Computed values

At the DFT-PBEsol level, Mn<sub>4</sub>ScTi (No. 216) shows a bulk modulus B<sub>0</sub> of 203 GPa. According to DFT-PBEsol, AlAs<sub>7</sub>Ga<sub>5</sub>In (No. 160) has a bulk modulus B<sub>0</sub> of 67 GPa. According to PET-OMat-S (machine-learned potential), BiRhTi (No. 216) has a bulk modulus B<sub>0</sub> of 117 GPa. At the DFT-PBEsol level, PdBaAs (P-6m2) (on the lattice of LiBaAs) shows a bulk modulus B<sub>0</sub> of 54 GPa. According to DFT-PBEsol, AlCu<sub>2</sub>Se<sub>4</sub>Tl (No. 121) has a bulk modulus B<sub>0</sub> of 64 GPa. At the DFT-PBEsol level, SeSr<sub>9</sub>Te<sub>2</sub> (No. 12) shows a bulk modulus B<sub>0</sub> of 18 GPa. According to DFT-PBEsol, Ba2SeH2 (P-3m1) has a bulk modulus B<sub>0</sub> of 34 GPa. According to DFT-PBEsol, AuHfMnTi (No. 99) has a bulk modulus B<sub>0</sub> of 170 GPa. According to PET-OMAD-S (machine-learned potential), Al<sub>2</sub>NP (No. 156) has a bulk modulus B<sub>0</sub> of 116 GPa. At the DFT-PBEsol level, Cu<sub>3</sub>S<sub>4</sub>Ti (No. 215) shows a bulk modulus B<sub>0</sub> of 38 GPa. As measured, CrB4 (Pnnm) has a bulk modulus of 230 GPa (powder, high-pressure X-ray diffraction). According to DFT-PBEsol, CrB4 (Pnnm) has a bulk modulus B<sub>0</sub> of 285 GPa. At the PET-OMAD-S+D3(BJ) (machine-learned potential) level, CdLi<sub>2</sub>SiTe<sub>4</sub> (No. 121) shows a bulk modulus B<sub>0</sub> of 33 GPa. According to DFT-PBEsol, ordered Sn<sub>0.125</sub>Ge<sub>0.125</sub>Si<sub>0.75</sub> (No. 111) has a bulk modulus B<sub>0</sub> of 81 GPa. At the PET-OMat-S+D3(BJ) (machine-learned potential) level, CdZn2Se2Te (P3m1) shows a bulk modulus B<sub>0</sub> of 50 GPa. At the MACE-MPA-0+D3(BJ) (machine-learned potential) level, AsBiOSr<sub>4</sub> (No. 107) shows a bulk modulus B<sub>0</sub> of 44 GPa. According to DFT-PBEsol, As<sub>4</sub>Ca<sub>3</sub>P<sub>2</sub>Sr<sub>3</sub> (No. 189) has a bulk modulus B<sub>0</sub> of 49 GPa. At the N12 level, HfAg2 (P6/mmm) shows a bulk modulus B<sub>0</sub> of 120 GPa. According to DFT-HSE06, NbPdGe (P63/mmc) has a bulk modulus B<sub>0</sub> of 194 GPa. According to DFT-r2SCAN, Co<sub>2</sub>MoTa (No. 65) has a bulk modulus B<sub>0</sub> of 256 GPa. At the DFT-PBEsol level, Al<sub>7</sub>Ir (No. 65) shows a bulk modulus B<sub>0</sub> of 120 GPa. At the PET-OMAD-S (machine-learned potential) level, Ta2NbIr (Ama2) shows a bulk modulus B<sub>0</sub> of 226 GPa. At the MACE-MPA-0 (machine-learned potential) level, Pt<sub>3</sub>Zn<sub>5</sub> (No. 65) shows a bulk modulus B<sub>0</sub> of 140 GPa. At the DFT-PBEsol level, BaSc2Ag3 (P4/mmm) shows a bulk modulus B<sub>0</sub> of 61 GPa. According to DFT-HSE06, Al<sub>2</sub>CuV (No. 123) has a bulk modulus B<sub>0</sub> of 142 GPa.